How well do first-principles methods describe Eu3Pd2 (R-3)?

Volume: calculated: DFT-r2SCAN 27.62 Å³/atom | expt.: 28.34 Å³/atom (diffraction)